Calculated properties

1. Ni3Pt2 in P-1: r2SCAN meta-GGA bulk modulus K 220 GPa
2. Ca2Sb2O7 in Imma: r2SCAN meta-GGA bulk modulus K 156 GPa [expt.: bulk modulus 154.6 GPa (295 K, high-pressure X-ray diffraction to 9.23 GPa)]